According to DFT (r2SCAN), monoclinic NbTaY2O8 (space group #3) has an electron effective mass m* of 3.78 m_0.
At the WC level, orthorhombic nickel disulfide (space group #62) (remark: doubtful: it includes the strain energy of another functional's geometry) shows a formation enthalpy of -0.37 eV atom⁻¹. Experimentally, NiS2 (Pa-3) has a formation enthalpy of -124.9 kJ/mol (298 K).
At the DFT (PBEsol) level, rhombohedral germanium selenide shows a V/N of 21.8 Å³ per atom. Experimentally, GeSe (Pnma) has a volume of 22.57 Å³/atom (diffraction).
According to DFT (r2SCAN), trigonal ZnCdMgO3(11-20) surface (space group #156) (9.4 Å thick film) (remark: doubtful: it includes the strain energy of another functional's geometry) has a surface energy of 1.59 J/m2.